In the lab, FeSi (P213) shows a formation enthalpy of -80.33 kJ/mol (298 K). With PBEsol, we obtain for FeSi in Pm-3m a formation energy from the elements of -0.6 eV per atom.
With r2SCAN, we obtain for LaTiNO2 in Pmma (remark: doubtful: it includes the strain energy of another functional's geometry) a formation energy from the elements of -3.0 eV per atom.
In experiments on RuTi (Pm-3m), the formation enthalpy is -154 kJ/mol (by calorimetry). Calculations on B2 RuTi in Pm-3m with PBEsol yield a formation energy from the elements of -0.8 eV per atom.
Calculations on CdGa2S4 in Cccm with PBEsol yield a formation energy from the elements of -0.6 eV per atom.
Calculations on Tl2ClBr in Fd-3m with PBE (remark: doubtful: it includes the strain energy of another functional's geometry) yield a formation energy from the elements of -1.0 eV per atom.
With LAK, we obtain for HfRu3AlN3 in P-6m2 (remark: doubtful: it includes the strain energy of another functional's geometry) a formation energy from the elements of -0.3 eV per atom.
With r2SCAN, we obtain for ordered In0.5Ga0.5P0.25Sb0.75 in R3m a formation energy from the elements of -0.2 eV per atom.
With LDA, we obtain for HfSiC2 in P3m1 a formation energy from the elements of -0.1 eV per atom.
Calculations on VTaC2 in P4/mmm with optB86b-vdW yield a formation energy from the elements of -0.6 eV per atom.
Calculations on ordered Al1.5Ga0.5Se3 in R3 with MACE-MPA-0 (machine-learned potential) yield a formation energy from the elements of -0.7 eV per atom.
Calculations on TaNbS5 in Pmn21 with PBE yield a formation energy from the elements of -0.7 eV per atom.
With MACE-MPA-0 (machine-learned potential), we obtain for ScNbO4 in I-4m2 a formation energy from the elements of -3.2 eV per atom.
With PBEsol, we obtain for Zr3N4 in I-43d a formation energy from the elements of -1.5 eV per atom.
Calculations on Ta3Mo3Co7 in R3m with PBEsol (remark: doubtful: it includes the strain energy of another functional's geometry) yield a formation energy from the elements of -0.2 eV per atom.
Calculations on ordered Hf0.5Zr0.25Ti0.25S2 in P-42m with revPBE yield a formation energy from the elements of -1.2 eV per atom.
Calculations on InBiS in P3m1 with PBEsol yield a formation energy from the elements of -0.2 eV per atom.
Calculations on ordered Zr0.25Hf0.75O2 in Pmmm with WC (remark: doubtful: it includes the strain energy of another functional's geometry) yield a formation energy from the elements of -3.6 eV per atom.
Calculations on Ca3TaCAs2 in P-6m2 with PBEsol yield a formation energy from the elements of -0.3 eV per atom.
With PBEsol, we obtain for NbMoCo6 in P4/mmm (remark: doubtful: it includes the strain energy of another functional's geometry) a formation energy from the elements of -0.1 eV per atom.
Calculations on cubic double perovskite Sr2MnMoO6 in Fm-3m with PBEsol (remark: doubtful) yield a formation energy from the elements of -2.5 eV per atom.
With PBE, we obtain for Ti3Si3N8 in P-6 (remark: doubtful: it includes the strain energy of another functional's geometry) a formation energy from the elements of -1.2 eV per atom.
With MACE-MPA-0 (machine-learned potential), we obtain for a sheet of Ga2SeS a formation energy from the elements of -0.6 eV per atom.
With PBE, we obtain for GaAl5As6 in P3m1 (remark: doubtful: it includes the strain energy of another functional's geometry) a formation energy from the elements of -0.5 eV per atom.
Calculations on La2ZnSiO6 in P4/mmm with PBE (remark: doubtful: it includes the strain energy of another functional's geometry) yield a formation energy from the elements of -2.6 eV per atom.